Computed values

Cd5SnS5Te in P3m1, #156 / DFT-PBEsol / volume 21.8 Å³/atom
V4N in Cmmm, #65 / r²SCAN+rVV10 / volume 11.6 Å³/atom
Sn3Ge3S2Se2Te2 in Cm / optB86b-vdW / volume 26.0 Å³/atom
LaPd2Al in R-3m, #166 / DFT-HSE06 / volume 20.9 Å³/atom
SrLaAgSe3 in Cmcm / DFT (LDA) / volume 25.6 Å³/atom
K3TeF in Pm-3m, #221 / DFT (LDA) / volume 26.5 Å³/atom
Sr2As2O2Te2Se in C2/m, #12 / DFT-r2SCAN / volume 24.3 Å³/atom
TiSn in P6/mmm / DFT-PBEsol / volume 21.8 Å³/atom
Ca6Pb2NF in Fm-3m, #225 / DFT (LDA) / volume 22.2 Å³/atom
Sr2NiAuP2 in P-6m2 / DFT-PBEsol / volume 21.1 Å³/atom
Hf2RuRh in Fm-3m, #225 / SCAN / volume 16.6 Å³/atom
RbKAgRhH6 in P3m1, #156 / DFT-r2SCAN / volume 15.7 Å³/atom
wurtzite boron nitride, -2.4% [11-20] uniaxial strain / GFN1-xTB (tight binding) / volume 5.8 Å³/atom; vs experiment: unstrained BN (F-43m): volume = 5.91 Å³/atom (diffraction)
Y3AgAuIn in I4/mmm / HSEsol / volume 23.8 Å³/atom
CaY2Au3 in P4/mmm, #123 / DFT-r2SCAN / volume 23.3 Å³/atom
ScAlIn in F-43m, #216 / WC / volume 22.2 Å³/atom
ordered Nb2In0.5Ga0.5C in P-6m2, #187 / DFT-r2SCAN / volume 15.1 Å³/atom
TaMoN in P4/nmm / DFT-r2SCAN / volume 12.3 Å³/atom; vs experiment: volume = 12.34 Å³/atom (diffraction)
Cd2Sn2As2BiSb in C2, -1.2% uniaxial strain along [100] / SevenNet-l3i5+D3(BJ) (machine-learned potential) / volume 31.5 Å³/atom
ordered SrSe0.25Te0.75 in Cmmm, #65 / DFT-PBEsol / volume 34.6 Å³/atom
Mo2Ru3Ni in P3m1, #156 / DFT-r2SCAN / volume 13.8 Å³/atom
Mg2ZrIn in P4/mmm, #123 / DFT-r2SCAN / volume 21.4 Å³/atom
RhPt2Zn in Cmmm, #65, under biaxial strain of -1.5% in the (001) plane / DFT-r2SCAN / volume 14.1 Å³/atom
WIr2Ni in P4/mmm, #123 / DFT (LDA) / volume 13.3 Å³/atom
ordered Al0.75In0.25P0.75Sb0.25 in Pmm2, #25 / PET-OMat-S (machine-learned potential) / volume 24.3 Å³/atom
ordered Be2Zr0.5Ti0.5 in Immm, #71, under biaxial strain of -1% in the (001) plane / SOGGA / volume 12.0 Å³/atom
Nb4B2SnTe in P-6m2, #187, -1.2% [11-20] uniaxial strain / r²SCAN+SOC / volume 16.6 Å³/atom
La3GaC in Pm-3m / PBEsol+U / volume 26.6 Å³/atom
TeSe2 in P41212, #92 / PBE0-1/3 / volume 31.3 Å³/atom
Nb4Rh4Sn3Sb in P-43m, -0.5% biaxial strain in the (111) plane / DFT-HSE06 / volume 19.2 Å³/atom
Cu2TlAlSe2S2 in P1, #1 / SevenNet-l3i5 (machine-learned potential) / volume 22.4 Å³/atom
ordered Mg0.25Cd0.75S0.75Se0.25 in P3m1, #156 / PET-MAD-S 1.6 (machine-learned potential) / volume 25.5 Å³/atom